DFT results

r2SCAN gives ordered W₀.₅Mo₀.₅ [Cmme] a volume of 15.8 Å³ per atom.

r2SCAN gives Ba₂FeHgS₄ [P4/mmm] (ε_biax = +1% in the (110) plane) a magnetic moment per atom of 0.41 μB/atom.

PBE predicts that AlFeMnPt [F4̄3m] has a N(E) within ~0.2 eV of E_F of 0.558 states/eV per atom, a mean Fermi speed of 1.578 10⁵ m/s, a spin polarization ratio near the Fermi energy of 86.63 % and a maximum site-projected spin moment of 2.872 Bohr magnetons.

GW (G₀W₀@PBE) predicts that CsCl-type BrTl [Pm3̄m] has a theoretical E_g (direct) of 3.101 eV. In the lab, it shows a smallest direct gap of 3.05 eV (optical).

r2SCAN predicts that GePb [R3̄m] (remark: doubtful: it includes the strain energy of another functional's geometry) has a formation energy per atom of 0.22 eV atom⁻¹.

PBE predicts that AgCuPt [P3m1] has a formation energy per atom of -0.03 eV atom⁻¹.

PBEsol gives α-quartz O₂Si (ε_biax = +1.2% in the (0001) plane) (remark: doubtful) a harmonic mean of the directional hole effective masses of 3.356 m_0.

PET-OMat-S (machine-learned potential) predicts that Al₈Fe₄Y [I4/mmm] (ε_biax = +0.8% in the (001) plane) has a volume of 14.8 Å³ per atom.

PBE gives FeMnO₈Ti₄ [F4̄3m] (+2% biaxial strain parallel to (001), zero out-of-plane strain) (remark: doubtful) a magnetic moment per atom of 0.40 μB/atom.

HSE06@PBE predicts that ordered Ge₀.₂₅Si₀.₇₅O₂ [P4̄] has a theoretical E_g (direct) of 7.198 eV.

LDA predicts that zinc-blende CdS [F4̄3m] (remark: doubtful) has a relative permittivity ε_r (electronic contribution, averaged over directions) of 6.867 and a long-wavelength refractive index n_∞ averaged over polarisation directions of 2.620. Experimentally, it has an electronic permittivity of 5.27 (zincblende) and a refractive index of 2.5 (hawleyite, at 589 nm).

r2SCAN gives a sheet of VOBr a valence band maximum below the vacuum level of 5.56 eV.